Calculated properties

In experiments on unstrained Cu2PbGeS4 (phase not stated), the band gap is 1.55 eV (trigonal).
Task: estimate the PBEsol result for Cu₂PbGeS₄ (I4̄, no. 82) (under biaxial strain of +1.2% in the (001) plane).
Answer: computed band gap 0.43 eV

Q: What does r2SCAN+rVV10 give for TaNbMo intermetallic (P3m1, no. 156)?
A: The near-Fermi-level density of states (DOS, window half-width ≈ 0.2 eV) is 0.902 states/eV per atom and the average v_F is 5.134 10⁵ m/s.

In experiments on CdSe (hexagonal, P63mc), the formation enthalpy is -144.8 kJ/mol (298 K).
Task: estimate the LDA result for rock salt CdSe.
Answer: enthalpy of formation -0.45 eV atom⁻¹

Q: What does LDA give for InVN₂Cl₂ (Cm, no. 8)?
A: The V/N is 17.4 Å^3/atom.

Task: estimate the PBE result for hcp Cu.
Answer: near-Fermi-level density of states (DOS, window half-width ≈ 0.2 eV) 0.323 states/eV per atom and average v_F 9.960 10⁵ m/s

Task: estimate the PBEsol result for Pt5PdGe2Si (Amm2).
Answer: enthalpy of formation -0.54 eV atom⁻¹

Task: estimate the LDA result for Pb₃Si₃C₂ (P3m1, no. 156).
Answer: calculated density 6.722 g/cm³, ⟨d_NN⟩ 2.323 Å, unit cell dimension a 4.006 Å, c 12.97 Å and mean radius of the first coordination shell around the lead site 2.464 Å

Q: What does MACE-MPA-0 (machine-learned potential) give for WMo2GeSi5 (Cm) (-2.4% uniaxial strain along [010])?
A: The V/N is 13.6 Å^3/atom.

Task: estimate the LDA result for AlGa (P4/mmm) (at 8 GPa).
Answer: V/N 14.9 Å^3/atom

Task: estimate the PBE+D4 result for Na6Se2O8FCl (Fm-3m).
Answer: V/N 15.7 Å^3/atom

Q: What does PBE give for a 2D sheet of WSe₂ (tungsten selenide)?
A: The EA is 3.55 eV.

Task: estimate the PBE+U result for MnAu₂F₈ (manganese gold fluoride) (P2₁/c, no. 14).
Answer: highest spin moment of any atom 4.630 μ_B

Task: estimate the MACE-MPA-0 (machine-learned potential) result for NiPt₃Pd₂Au₂ intermetallic (Fmm2, no. 42) (ε_biax = +2.25% in the (010) plane, all other strains zero).
Answer: energy difference ΔE with respect to the unstrained lattice 18.71 meV per atom and ⟨σ_∥⟩ (tension positive) 7.844 GPa

Task: estimate the PBEsol result for Mn₂IrPd intermetallic (C2/m, no. 12).
Answer: V/N 13.4 Å^3/atom

Experimentally, CaMgSi (Pnma) has a volume of 22.93 Å³/atom (296 K, diffraction).
Task: estimate the PBEsol result for CaMgSi (calcium magnesium silicide) (Pnma, no. 62).
Answer: V/N 22.3 Å^3/atom

Q: What does PBE give for Ga₃AlAs₄ (gallium aluminum arsenide) (Amm2, no. 38) (under 8 GPa pressure)?
A: The V/N is 21.6 Å^3/atom.

Task: estimate the PBEsol result for ZnSc2O4 (Fd-3m).
Answer: conduction-band effective mass 0.43 m₀

Q: What does GFN1-xTB (tight binding) give for Si₇Ge (P4̄3m, no. 215)?
A: The Vickers hardness (empirical model) is 6.698 GPa, the isotropic aggregate V_P is 7.501 km/s, the transverse sound velocity v_t of the polycrystalline aggregate is 4.205 km/s and the Debye temperature Θ_D from the average sound velocity is 495.2 K.

Task: estimate the PBE result for CoTi intermetallic (Pm3̄m, no. 221).
Answer: V/N 13.1 Å^3/atom

Q: What does PBE give for VNb2TaO8 (P2/m) (+1% uniaxial strain along [100])?
A: The first-shell V bond distance (max.) is 2.009 Å and the mean transverse strain ε_trans is -0.393 %.

Q: What does r2SCAN give for MgCdZnO₃ (magnesium cadmium zinc oxide) (P3m1, no. 156)?
A: The lowest optical-branch frequency at the BZ center (negative for an imaginary mode) is 58.62 cm⁻¹.

Task: estimate the mBJ result for Li₈CeO₆ (lithium cerium oxide) (R3̄, no. 148).
Answer: hole effective mass m_h* harmonically averaged over directions 2.676 m₀

Task: estimate the PBE result for SbNbO₄ (Pnna, no. 52).
Answer: enthalpy of formation -2.11 eV atom⁻¹

Task: estimate the PBE+U result for CoInFeO4 (Imma).
Answer: highest spin moment of any atom 4.280 μ_B